Calculated properties

When Al$_{3}$Sc$_{4}$N$_{7}$ (No. 160) is calculated with vdW-DF3-opt2, the calculated VBM–CBM gap is 0.33 eV.
When NbTaGa$_{2}$O$_{8}$ (No. 8) is calculated with RS-DDH, the calculated VBM–CBM gap is 5.97 eV.
When Ga$_{2}$TiZn (No. 123) (on the lattice of MgTiGa2) is calculated with HSE03 (remark: without LO-TO splitting), the maximum zone-center phonon frequency (no LO-TO splitting) is 237 1/cm.
We ran DFT (PBEsol) on ZnAl4As4S (R3m) (+2.4% biaxial strain in the (0001) plane) and found that its calculated VBM–CBM gap is 1.27 eV.
When Sc$_{3}$Te (No. 63) is calculated with r2SCAN meta-GGA, the bulk elastic modulus is 69 GPa.
We ran r2SCAN+D3(BJ) on InAl3Sb4 (P-43m) and found that its calculated minimum direct band gap is 1.200 eV.
We ran SCAN+rVV10 on Zn$_{5}$CdMgTe$_{7}$ (No. 160) and found that its calculated minimum direct band gap is 1.344 eV.
We ran AM05 on ZrTiAl6 (P4/mmm) and found that its E$_{form}$ is -0.43 eV/atom.
We ran r2SCAN+SOC on SnZrHfC (No. 164) and found that its mean atomic volume is 17.7 Å3/atom.
We ran DFT (PBEsol) on Fe$_{2}$PbS$_{4}$ (No. 87) (remark: without LO-TO splitting) and found that its maximum zone-center phonon frequency (no LO-TO splitting) is 433 1/cm.
We ran M08-SO on InGa2Al2Sb5 (I-4m2) and found that its calculated minimum direct band gap is 2.072 eV.
We ran CHGNet 0.3.0 (machine-learned potential) on AgAuCl$_{6}$ (No. 148) (-1% biaxial strain in the (0001) plane) (remark: without LO-TO splitting) and found that its maximum zone-center phonon frequency (no LO-TO splitting) is 201 1/cm.
When HfNbTi2C4 (Pmm2) is calculated with rev-vdW-DF2, the mean atomic volume is 11.0 Å3/atom.
We ran OFR2 on chromium diantimonide (No. 140) and found that its net magnetic moment μ is 0.70 μB/atom. Experimentally, it has a saturation moment per atom of 0.4 μB (saturation moment).
When Pt$_{8}$IrCo (No. 83) is calculated with HSEsol (remark: doubtful), the mean atomic volume is 14.5 Å3/atom.
We ran PET-OMAD-S (machine-learned potential) on hcp ruthenium metal (No. 194) (-3% uniaxial strain along [11-20]) and found that its lowest zone-center optical phonon frequency (negative if imaginary) is 189.7 1/cm.